Computed values

Calculations on the point defect Si_O (4-fold site) in orthorhombic plumbic oxide [Pnma, orthorhombic] (1-in-16 replacement) with hybrid DFT (HSE06) (remark: doubtful: the average over energy may be far from the value at the Fermi level itself, and can even change the other way) yield a density of states within about 0.4 eV of the Fermi level of 0.015 states/eV per atom.
With r2SCAN+SOC, we obtain for the point defect Ga_i⁰ in tetragonal intermetallic La2Cu4Zn3Ga [P-4m2, tetragonal] (periodic cell with 30 atoms) a density of states within about 0.4 eV of the Fermi level of 0.520 states/eV per atom.
With DFT-PBEsol, we obtain for the point defect Si_Ge (site 1 of 3) in orthorhombic lanthanum platinum hafnium germanide (La2Pt3HfGe4) [C222, orthorhombic] (1-in-12 replacement) a density of states within about 0.4 eV of the Fermi level of 0.387 states/eV per atom.
Calculations on the point defect O_i⁰ in monoclinic intermetallic MgPt5Ag2 [C2/m, monoclinic] (periodic cell with 32 atoms) with hybrid DFT (HSE06) yield a density of states within about 0.4 eV of the Fermi level of 0.466 states/eV per atom.
Calculations on tetragonal intermetallic Ca2Mg3La [P4/mmm, tetragonal] with r2SCAN+D3(BJ) yield a density of states within about 0.4 eV of the Fermi level of 0.879 states/eV per atom.
With r2SCAN+rVV10, we obtain for NbW2MoCo8 [P-4m2] a density of states within about 0.4 eV of the Fermi level of 1.030 states/eV per atom, a spin polarisation near the Fermi level of -22.73 % and a largest spin moment on one atom of 1.889 μB.
Calculations on MoNi5 [F-43m] with OFR2 yield a density of states within about 0.4 eV of the Fermi level of 1.004 states/eV per atom.
Calculations on δ′-dititanium nitride [I41/amd, tetragonal] with DFT (r2SCAN) yield a density of states within about 0.4 eV of the Fermi level of 0.454 states/eV per atom.
With rVV10, we obtain for the point defect Cl_S (next to 2 Mo and 1 Nb) in monoclinic NbMo3S3Se5 [Cm, monoclinic] (1-in-6 replacement) (remark: doubtful: it relaxed to a cell whose proportions differ from the given one's by over 8%) a density of states within about 0.4 eV of the Fermi level of 0.243 states/eV per atom.
Calculations on the point defect Mn_Co in cubic Laves phase TiCo2 (1-in-16 replacement) with DFT (r2SCAN) (remark: doubtful: the average over energy may be far from the value at the Fermi level itself, and can even change the other way) yield a density of states within about 0.4 eV of the Fermi level of 1.288 states/eV per atom.
With DFT (LDA), we obtain for V substituting for Co in MnCo2Sn [Fm-3m] (1 in 16) (remark: doubtful) a density of states within about 0.4 eV of the Fermi level of 0.607 states/eV per atom, a spin polarisation near the Fermi level of 19.29 %, a net spin moment of the cell of 36.16 μB and a largest spin moment on one atom of 3.073 μB.
With vdW-DF-cx, we obtain for the point defect Ti_Cr (site 2 of 2) in rhombohedral chromium aluminium carbide [R3m, rhombohedral] (1-in-14 replacement) a density of states within about 0.4 eV of the Fermi level of 0.834 states/eV per atom.
Calculations on the point defect Sn_Ni⁰ in cubic intermetallic Ni3Sn7 [Im-3m, cubic] (periodic cell with 40 atoms) with rev-vdW-DF2 (remark: doubtful) yield a density of states within about 0.4 eV of the Fermi level of 0.473 states/eV per atom.
As measured, Co2FeSi (L2_1 full Heusler, Fm-3m) has an ordered moment of 2.6 μB (for Fe, 300 K, XMCD at L2). With hybrid DFT (HSE06), we obtain for cubic cobalt iron silicide (Co2FeSi) [Pm-3m, cubic] a density of states within about 0.4 eV of the Fermi level of 0.090 states/eV per atom, a spin polarisation near the Fermi level of 97.36 % and a largest spin moment on one atom of 3.343 μB.
Calculations on the point defect Sn_Ga (4-fold site) in rhombohedral barium gallium nitride (Ba6Ga5N) [R-3c, rhombohedral] (1-in-10 replacement) with DFT (r2SCAN) (remark: doubtful: the average over energy may be far from the value at the Fermi level itself, and can even change the other way) yield a density of states within about 0.4 eV of the Fermi level of 0.447 states/eV per atom.
Calculations on the point defect V_Se⁰ (site 9 of 9) in triclinic Hf4TaSSe9 [P1, triclinic] (periodic cell with 30 atoms) with r2SCAN+D3(BJ) yield a density of states within about 0.4 eV of the Fermi level of 0.217 states/eV per atom.